Y₄AsBi₂Sb (space group Cmmm) was studied in PET-MAD-S 1.6 (machine-learned potential), where its volume equals 29 Å³/atom. PbCdSnS3 (space group P3m1) (-0.75% biaxial strain in the (0001) plane) was studied in HSE06 (remark: without LO-TO splitting), where its highest zone-center phonon equals 254 cm-1. Ga₇N₂P₂As₃ (space group R3m) (ε_biax = +1.5% in the (0001) plane) was studied in r²SCAN (remark: without LO-TO splitting), where its highest zone-center phonon equals 594 cm-1. intermetallic MoPd₂ (space group I4/mmm) (in the unit cell of TaPd₂) was studied in TM, where its density of states within about 0.2 eV of the Fermi level equals 0.931 states/eV per atom and its mean Fermi velocity equals 1.958 10⁵ m/s. Within r²SCAN+rVV10+SOC, the titanium vanadium carbide TiV₂C₂ (space group R3̄m) is found to have a formation energy of -0.8 eV/atom. Within AK13, B4PAsSb2 (space group R3m) is found to have a hole mass (harmonic mean over directions) of 0.252 m_e. Pd5PtSn2 (space group I4/mmm) was studied in PBEsol, where its volume equals 16 Å³/atom. the magnesium cadmium mercury sulfide MgCd₂HgS₄ (space group Pm) (-2.4% [001] uniaxial strain) was studied in r²SCAN, where its computed band gap equals 1.5 eV. Within HSE03, chalcopyrite BeGeN₂ is found to have a computed smallest direct gap of 4.286 eV. In experiments on BeGeN2 (Pmc21), the band gap is 4.9 eV (powder, diffuse reflectance). Within PBEsol, the lutetium titanium indium carbide LuTi₂InC (space group P4/mmm) is found to have a lowest optical phonon at the zone centre (negative if imaginary) of 101.6 cm⁻¹. the titanium germanide Ti₃Ge (space group I4/mmm) was studied in HSE06, where its bulk modulus equals 139 GPa. intermetallic Fe₃GaPb₂ (space group P6/mmm) was studied in PBEsol, where its formation energy equals 0.2 eV/atom. Within PBEsol, CdInAlSe₃Te (space group P1) (+1.2% [100] uniaxial strain) (remark: doubtful) is found to have a static dielectric constant of 11. Within HSE06, Na2Mg2AsSb (space group P4mm) is found to have a computed smallest direct gap of 1.396 eV. NbV2C2 (space group R-3m) was studied in r²SCAN, where its volume equals 11 Å³/atom. intermetallic CrAu₄ (space group C2/m) was studied in HISS, where its computed band gap equals 0.0 eV. AlB2N3 (space group Imm2) (at 4 GPa) was studied in r²SCAN (remark: without LO-TO splitting), where its highest zone-center phonon equals 969 cm-1. Within BLYP, ZrNi2Si2 (space group I4/mmm) is found to have a volume of 15 Å³/atom. Measurements on it find a volume of 13.61 Å³/atom (diffraction). Within evGW0@r²SCAN, HgZn₅S₃Se₃ (space group P3m1) is found to have a computed band gap of 2.0 eV. Within PET-OMat-S (machine-learned potential), ScSnIO₆ (space group P312) ((0001) in-plane biaxial strain of +2.4%, no out-of-plane cell relaxation) is found to have an energy relative to the unstrained cell of 13.82 meV/atom and a mean in-plane stress, positive in tension of 6.008 GPa. Within PET-MAD-S 1.6 (machine-learned potential), Mo₆GeSi (space group Pm3̄) is found to have a volume of 15 Å³/atom. BiSbSiO₅ (space group Cm) was studied in evGW0@r²SCAN, where its computed band gap equals 4.0 eV. Within r²SCAN, the cesium gold arsenide Cs₂AuAs (space group Cmcm) (ε_biax = +1.5% in the (001) plane) is found to have a lowest optical phonon at the zone centre (negative if imaginary) of 32.44 cm⁻¹. Within SevenNet-l3i5 (machine-learned potential), the lanthanum lutetium lithium oxide La₃LuLi₄O₄ (space group I4mm) (remark: doubtful: it relaxed to a cell whose proportions differ from the given one's by over 8%) is found to have a lowest optical phonon at the zone centre (negative if imaginary) of -69.41 cm⁻¹.